First-principles data

| formula | symmetry | system | method | average volume per atom [Å³ per atom] | observed |
|---|---|---|---|---|---|
| RbKCo4Te4 | C2/m | magnetic ordering: ferromagnetic | DFT (PBEsol) | 23.1 | - |
| CrBi4Te7 | C2/m | ε_biax = +1.6% in the (010) plane | DFT (PBEsol) | 32.5 | - |
| Hf3Nb3Pt2 | Pmm2 | -4.5% strain applied along the [010] axis | vdW-DF2 | 19.2 | - |
| AuAg2In2 | I4mm | - | PET-OMat-S (machine-learned potential) | 20.8 | - |
| RbAuSe | Cmcm | - | DFT (PBEsol) | 32.0 | volume 31.76 Å³/atom (diffraction) |
| ScTi2VO6 | R3 | ordered R3 structure with 62% unlike-atom pairs | r2SCAN meta-GGA | 10.8 | - |
| C10H6Tl2F4N4 | C2/m | pressurized to 4 GPa | rVV10 | 10.5 | - |
| Mg3HgS4 | P-43m | - | r2SCAN-L | 23.2 | - |
| In2Al3N3P2 | R3m | +3% uniaxial strain along [0001] | r2SCAN meta-GGA | 16.2 | - |
| Mg2ScPd9 | R-3m | pressurized to 16 GPa | DFT (PBEsol) | 15.2 | - |
| NiCuSn | Imma | pressurized to 4.5 GPa | DFT (PBEsol) | 13.8 | - |
| NbW | Amm2 | - | MACE-MPA-0 (machine-learned potential) | 17.0 | - |
| CsAlTe2 | Immm | at 8 GPa | DFT (PBEsol) | 29.8 | - |
| YZrSbO6 | P312 | - | DFT (PBEsol) | 13.2 | - |
| Zr4RhCo3 | P4/mmm | - | r2SCAN meta-GGA | 16.3 | - |
| Ta2MoS4Se2 | P-6m2 | ε_biax = +3% in the (0001) plane | DFT-LDA | 20.0 | - |